DFT results

Formula, Space group, Case, Theory, Remark, Result, experiment
orthorhombic ordered Zr0.25Ti0.75O2, Cmmm, under biaxial strain of -0.8% in the (010) plane, DFT-PBE, -, cell volume per atom 11.1 Å3/atom, -
monoclinic Ge2SiN4, P2_1/m, uniaxial [100] strain of -2%, DFT-PBEsol, -, d_max from Si to its first coordination shell 1.765 angstrom; avg. transverse strain εT 0.604 %, -
Bi2S3 (bismuth sulphide), -, sheet, PBE+D3(BJ), -, E_vac − E_VBM 6.65 eV, -
cubic MgIn, Pm-3m, -, DFT-PBEsol, -, cell volume per atom 22.5 Å3/atom, MgIn (P4/mmm): volume 23.03 Å³/atom (diffraction)
TiGe, P4/nmm, -, DFT-PBE, -, density ρ 6.013 g/cm³; average nearest-neighbor distance 2.579 angstrom; cell length a 3.551 angstrom; c-axis length 5.279 angstrom; mean distance between the germanium site and the 9 closest atoms 2.798 angstrom, "TiGe (orthorhombic, Pmm2): density 5.86 g/cm³"
Mg2CaSn2S5, I4/mmm, -, DFT-PBE, -, formation energy per atom -1.10 eV/atom, -
chalcopyrite NaPN2, I-42d, -1.6% biaxial strain in the (001) plane, DFT-PBEsol, -, ε⊥ (normal to the (001) plane) 2.026 %, -
tetragonal Ga2AlAs2Sb, I-4m2, under biaxial strain of -0.5% in the (001) plane, PET-MAD-S 1.6 (machine-learned potential), -, cell volume per atom 24.7 Å3/atom, -
CdIn2Se4, P-42m, +0.5% biaxial strain in the (001) plane, DFT (LDA), -, effective mass of electrons 0.10 mₑ, "unstrained CdIn2Se4 (α, P-42m): electron mass 0.15 m_e (300 K, thermoelectric power)"
cubic disilver oxide, Pn-3m, under biaxial strain of +1.6% in the (001) plane, DFT-r2SCAN, -, cell volume per atom 17.9 Å3/atom, unstrained Ag2O (Pn-3m): volume 17.50 Å³/atom (diffraction)
WTe2 (tungsten(IV) telluride), -, sheet, HSE06@PBE, "doubtful: the step to a band edge, which was taken from another method's bands, may not hold here", computed band-gap energy 1.60 eV, -
orthorhombic NbMoO5, Amm2, under biaxial strain of +2% in the (010) plane, DFT-PBE, doubtful, maximum local spin moment 0.001 Bohr magnetons, -
tetragonal ZrMoC2, P4/mmm, -, WC, -, density of states within about 0.2 eV of the Fermi energy 0.422 states/eV per atom; average Fermi velocity 6.272 10⁵ m/s, -
HfTaSi, Ima2, -, PET-OMAD-S (machine-learned potential), -, K0 161 GPa, -
hexagonal SiN2O7, P6_3/m, -, revTPSS, doubtful, density of states within about 0.4 eV of the Fermi energy 0.376 states/eV per atom, -
rhombohedral ordered Hf0.8Zr0.2C, R-3m, under biaxial strain of -1.5% in the (0001) plane, PET-OMAD-S (machine-learned potential), -, cell volume per atom 12.1 Å3/atom, -